DFT results

[DFT-r2SCAN] GaAlSb2 (space group C222): computed band gap = 0.00 eV
[DFT-r2SCAN] K2SrC2O6 (space group R-3m), lattice fixed to that of K2CaC2O6: computed band gap = 4.81 eV
[DFT-r2SCAN] rhombohedral sodium azide, under 2.5 GPa: computed band gap = 4.29 eV
[HSE06@PBE] InGa2P2As (space group P3m1): computed band gap = 1.38 eV
[HSEsol] otavite (CdCO3) (space group R-3c): computed band gap = 4.64 eV
[GW (G0W0 from PBE)] GaBP2 (space group P3m1), under biaxial strain of +1% in the (0001) plane: computed band gap = 1.13 eV
[DFT-PBEsol] cubic BaF2 (space group Fm-3m): computed band gap = 6.74 eV; vs lab value: band gap 11.0 eV (cubic fluorite)
[DFT-HSE06] antifluorite magnesium germanide (space group Fm-3m), under 1.5 GPa: computed band gap = 0.52 eV; vs lab value: Mg2Ge (Fm-3m) at ambient pressure: band gap 0.57 eV (optical indirect gap)
[PBE+D3(BJ)] CdAu5 (space group F-43m): computed band gap = 0.00 eV
[DFT-PBEsol] wurtzite boron arsenide (space group P63mc): computed band gap = 1.02 eV; vs lab value: BAs (cubic, F-43m): band gap 1.81 eV
[DFT-PBEsol] ZnO (zinc(II) oxide) (space group F-43m), +2% equibiaxial strain in (001), other strain components zero: computed band gap = 0.53 eV; vs lab value: unstrained ZnO (zinc blende, F-43m): band gap 3.27 eV
[HSE06@PBE] ZnGeN2 (zinc germanium nitride) (space group R-3m), under biaxial strain of +1.2% in the (0001) plane: computed band gap = 1.72 eV; vs lab value: unstrained ZnGeN2 (Pna21): band gap 3.2 eV (powder, diffuse reflectance at room temperature)
[SCAN] CaF2 (calcium fluoride) (space group Fm-3m): computed band gap = 7.91 eV; vs lab value: band gap 12.0 eV (298 K)
[HSE06@PBE] cubic gallium(III) phosphide, under biaxial strain of +1.6% in the (001) plane: computed band gap = 1.98 eV; vs lab value: unstrained GaP (zincblende, F-43m): band gap 2.25 eV (300 K)
[DFT-PBE] cubic lanthanum dihydride, under biaxial strain of -1% in the (001) plane: computed band gap = 0.00 eV; vs lab value: unstrained LaH2 (Fm-3m): band gap 0 eV (a metal, no gap)
[DFT-PBEsol] MoTaW2 (space group P4/mmm), on the lattice of TiTaW2: computed band gap = 0.00 eV